Computed values

compound; theory; remark; highest-frequency Γ mode without LO–TO splitting [1/cm]; expt.
3C-CSi; EDIP (force field); without LO-TO splitting; 1094; highest zone-centre phonon 797.5 cm⁻¹ (3C (zinc blende), 292 K, FTIR reflectance)